Calculations on monoclinic Ag2HgS2Te2Zr (C2, #5) with TASK yield a hole eff. mass (directional harmonic avg.) of 0.855 m₀. With DFT-PBEsol, we obtain for orthorhombic AlCu5NiRu (Pmm2, #25) a reflectance at 589 nm of 62.44 %, a refractive index at 589 nm of 3.175, an absorption index k at 589 nm of 4.048, a refractive index at 193 nm of 1.391 and an absorption index k at 193 nm of 1.991. With r²SCAN+D3(BJ), we obtain for triclinic C26H18Se2 (P-1, #2) (pressurized to 2 GPa) a cell volume per atom of 9 Å³/atom. In experiments on C26H18Se2 (P-1) at ambient pressure, the volume is 11.06 Å³/atom (292 K, diffraction). With DFT-r2SCAN, we obtain for rhombohedral BiCl6InNa2 (R3, #146) a cell volume per atom of 29 Å³/atom. With RPA@r²SCAN, we obtain for rhombohedral Au3Sr (R-3m, #166) an E_f of -0.5 eV per atom. With vdW-DF3-opt1, we obtain for CdMoN2 (P63mc) (on the lattice of ZnMoN2) a DOS near EF (about ±0.2 eV) of 0.065 states/eV per atom. With PET-OMat-S (machine-learned potential), we obtain for monoclinic Cd2MgS3 (Cc, #9) a cell volume per atom of 25 Å³/atom. With optB88-vdW, we obtain for HfNi6Ge6 (P6/mmm) an E_f of -0.3 eV per atom.